DFT results

We ran r²SCAN on lanthanum palladium germanide (LaPd6Ge4) [#187] and found that its bulk modulus K is 146 GPa.

When SnSi2S6 [#15] is calculated with r²SCAN, the bulk modulus K is 26 GPa.

When calcium platinum antimonide (CaPt2Sb2) [#11] is calculated with r²SCAN, the bulk modulus K is 98 GPa.

We ran r²SCAN on strontium aluminum germanide (Sr3Al2Ge2) [#71] and found that its bulk modulus K is 44 GPa.

When yttrium cobalt platinum germanide (Y2CoPt3Ge4) [#115] is calculated with r²SCAN, the bulk modulus K is 139 GPa.

We ran r²SCAN on calcium rhodium arsenide (CaRh4As3) [#123] and found that its bulk modulus K is 133 GPa.

We ran r²SCAN on scandium platinum antimonide (Sc6PtSb2) [#189] and found that its bulk modulus K is 82 GPa.

We ran r²SCAN on ZnAl intermetallic [#8] and found that its bulk modulus K is 89 GPa.

When BaMn(SO4)2 [#150] is calculated with r2SCAN+U, the bulk modulus K is 32 GPa.

When Zn2TiON2 [#36] is calculated with r²SCAN, the bulk modulus K is 131 GPa.

When β′-Mg9Si5 is calculated with r²SCAN, the bulk modulus K is 62 GPa.

We ran r²SCAN on Ca2Ni3IrGa4 [P-4m2] and found that its bulk modulus K is 105 GPa.

We ran r²SCAN on Sr2MgGa intermetallic [#225] and found that its bulk modulus K is 26 GPa.

When CaYNi2P2 [P-3m1] is calculated with r²SCAN, the bulk modulus K is 110 GPa.

When iron cobalt germanide (Fe5Co4Ge) [#12] is calculated with r²SCAN, the bulk modulus K is 185 GPa.

We ran r²SCAN on yttrium gold silicide (YAu6Si2) [#123] and found that its bulk modulus K is 131 GPa.

We ran r2SCAN+rVV10 on ZrGeTe4 [#36] and found that its bulk modulus K is 28 GPa.

We ran r2SCAN+rVV10 on Ca3Pd4Bi8 [Pbam] and found that its bulk modulus K is 58 GPa.

We ran r²SCAN on strontium oxide (SrO2) [#15] and found that its bulk modulus K is 77 GPa.

When YPt6Sn intermetallic [#123] is calculated with r²SCAN, the bulk modulus K is 202 GPa.

When ordered Hf0.75Zr2.25O [#155] is calculated with r²SCAN, the bulk modulus K is 145 GPa.

In experiments on HfZrTiNb (bcc solid solution, Im-3m), the bulk modulus is 88.3 GPa (synchrotron XRD in diamond anvil cell). We ran r²SCAN on HfZrTiNb intermetallic [#99] and found that its bulk modulus K is 112 GPa.

We ran r²SCAN on Hf4C2BiS [#187] and found that its bulk modulus K is 153 GPa.

When Ca3Tl5 intermetallic [#63] is calculated with r²SCAN, the bulk modulus K is 37 GPa.